{"compound": "Cs3Mn2P2H", "space_group": "I4/mmm, no. 139", "method": "r²SCAN", "largest atomic moment [μB]": 3.93, "magnetisation [T]": 0.00, "lead of parallel spins over the best other order [meV per magnetic atom]": -398}
{"compound": "Sm3Y3MoTe2", "space_group": "P-62m, no. 189", "method": "r²SCAN", "remark": "4f moments left out; the magnetic order is undecided", "largest atomic moment [μB]": 0.19, "magnetisation [T]": 0.05, "size of the spin polarisation at Fermi level [%]": 11, "lead of parallel spins over the best other order [meV per magnetic atom]": 2}
{"compound": "K2FeCl6", "space_group": "Fm-3m, no. 225", "method": "r2SCAN+U+rVV10", "largest atomic moment [μB]": 3.77, "magnetisation [T]": 0.21, "size of the spin polarisation at Fermi level [%]": 99, "lead of parallel spins over the best other order [meV per magnetic atom]": 13}
{"compound": "CoAsO4", "space_group": "Imma", "method": "r2SCAN+U", "largest atomic moment [μB]": 2.98, "magnetisation [T]": 0.00, "lead of parallel spins over the best other order [meV per magnetic atom]": -33.1}
{"compound": "LiCuFeF6", "space_group": "P2, no. 3", "method": "r2SCAN+U", "largest atomic moment [μB]": 4.04, "magnetisation [T]": 0.49, "lead of parallel spins over the best other order [meV per magnetic atom]": -18}
{"compound": "SrFeInO4", "space_group": "R3m", "method": "r2SCAN+U", "largest atomic moment [μB]": 3.66, "magnetisation [T]": 0.00, "lead of parallel spins over the best other order [meV per magnetic atom]": -77}
{"compound": "Ti3Ta3Se8", "space_group": "P-6, no. 174", "method": "r2SCAN+rVV10", "largest atomic moment [μB]": 0.47, "magnetisation [T]": 0.00, "size of the spin polarisation at Fermi level [%]": 0.0, "lead of parallel spins over the best other order [meV per magnetic atom]": -6.4}
{"compound": "CsCrF3", "space_group": "P3_121, no. 152", "method": "r2SCAN+U", "largest atomic moment [μB]": 3.09}
{"compound": "Ti6CuAl", "space_group": "P-6m2, no. 187", "method": "GGA-PBE", "largest atomic moment [μB]": 0.15, "magnetisation [T]": 0.08, "size of the spin polarisation at Fermi level [%]": 11, "lead of parallel spins over the best other order [meV per magnetic atom]": 2}
{"compound": "KFeO2", "space_group": "I-42d, no. 122", "method": "r2SCAN+U", "largest atomic moment [μB]": 3.68, "magnetisation [T]": 0.00, "lead of parallel spins over the best other order [meV per magnetic atom]": -305, "observed": "KFeO2 (Pbca): ordered moment = 3.91 μB (for Fe)"}
{"compound": "CoMn2F6", "space_group": "C2/m", "method": "r2SCAN+U", "largest atomic moment [μB]": 4.27, "magnetisation [T]": 0.77, "lead of parallel spins over the best other order [meV per magnetic atom]": -14}
{"compound": "ZrCl3", "space_group": "R-3c, no. 167", "method": "r2SCAN+rVV10", "largest atomic moment [μB]": 0.57, "magnetisation [T]": 0.12, "size of the spin polarisation at Fermi level [%]": 100, "lead of parallel spins over the best other order [meV per magnetic atom]": 9}
{"compound": "hematite (Fe2O3)", "method": "r2SCANh", "largest atomic moment [μB]": 3.86, "magnetisation [T]": 0.00, "lead of parallel spins over the best other order [meV per magnetic atom]": -284, "observed": "ordered moment = 4.9 μB (α, for Fe, 4.2 K), saturation magnetisation = 0.00314 T (α (hematite, corundum type), weak moment of canted antiferromagnet)"}
{"compound": "LiVOF", "space_group": "P4/mmm, no. 123", "method": "r²SCAN", "largest atomic moment [μB]": 2.15, "magnetisation [T]": 0.00, "lead of parallel spins over the best other order [meV per magnetic atom]": -229}
{"compound": "NiCoFe4O8", "space_group": "R3m", "method": "r2SCAN+U", "largest atomic moment [μB]": 3.96, "magnetisation [T]": 0.86, "lead of parallel spins over the best other order [meV per magnetic atom]": -130, "observed": "Co0.5Ni0.5Fe2O4 (cubic spinel, Fd-3m): saturation moment per atom = 0.3471 μB (nanostructure, 10 K, vibrating sample magnetometry)"}
{"compound": "VOF", "space_group": "P4_12_12, no. 92", "method": "r2SCAN+rVV10", "largest atomic moment [μB]": 1.51, "magnetisation [T]": 0.72, "lead of parallel spins over the best other order [meV per magnetic atom]": 37}